First-principles data

We ran PBEsol on RhAl3 (space group P4/nmm) and found that its bulk modulus is 117 GPa.

We ran TASK on bcc Mo ((110) plane strained biaxially by +0.8%) and found that its density of states within about 0.2 eV of the Fermi level is 0.553 states/eV per atom and its mean Fermi velocity is 8.632 10⁵ m/s.

When Al1 Ga2 P1 Te3 (space group Cm) is calculated with PBEsol (remark: doubtful: the gap is so narrow that the bands may be crossed or inverted), the calculated band gap is 0.1 eV.

When Bi1 Br6 Li2 Tl1 (space group R-3) is calculated with PBEsol, the hole mass (harmonic mean over directions) is 0.663 m_e, the shear modulus (Hill average) is 7.64 GPa, the Young's modulus (Hill average) is 19.53 GPa, the elastic constant C11 is 29.62 GPa and the elastic constant C12 is 10.06 GPa.

When Pt6InGe (space group I-42m) is calculated with rev-vdW-DF2 (remark: doubtful: it includes the strain energy of another functional's geometry), the energy of formation is -0.3 eV/atom.

We ran MACE-MPA-0+D3(BJ) (machine-learned potential) on Zn2SSe (space group R3m) (+2% biaxial strain in the (0001) plane) and found that its volume is 22 Å³/atom.

We ran HSE06 on Cd3HgZn2Te5Se (space group Cm) and found that its highest zone-centre vibration of the computed cell is 191.8 cm⁻¹ and its energy of mixing from Cd3HgZn2Te6 and Cd3HgZn2Se6 in the Cm structure is 8.102 meV/atom.

When Au1 Sb1 Sn1 (space group Pmn2₁) is calculated with HSE06 (remark: doubtful: it includes the strain energy of another functional's geometry), the energy of formation is -0.1 eV/atom.

When HgZn4STe4 (space group R3m) is calculated with r²SCAN+D3(BJ), the volume is 27 Å³/atom.

Experimentally, CO2 (alpha-CO2 (cubic), Pa-3) has a highest zone-centre phonon of 2344 cm⁻¹ (film, 65 K, infrared transmission spectroscopy). When CO2 (space group R-3m) is calculated with MACE-MPA-0+D3(BJ) (machine-learned potential) (remark: without LO-TO splitting), the top optical phonon is 2330 cm-1.

We ran HSE06 on Ag2 K2 S4 Th1 (space group C2/m) (ε_[100] = -1.6%, uniaxial) and found that its longest distance from Ag to its first shell of neighbours is 2.899 Å and its mean transverse strain is 0.354 %.

When Ge3 O8 Sn1 (space group R-3) is calculated with HSE06, the density is 7.044 g/cm³, the mean distance to the nearest neighbour is 1.899 Å, the lattice constant a is 6.923 Å, the lattice constant c is 7.916 Å, the mean distance from Sn to its 6 nearest neighbours is 2.097 Å and the mean distance from Ge to its 6 nearest neighbours is 1.913 Å.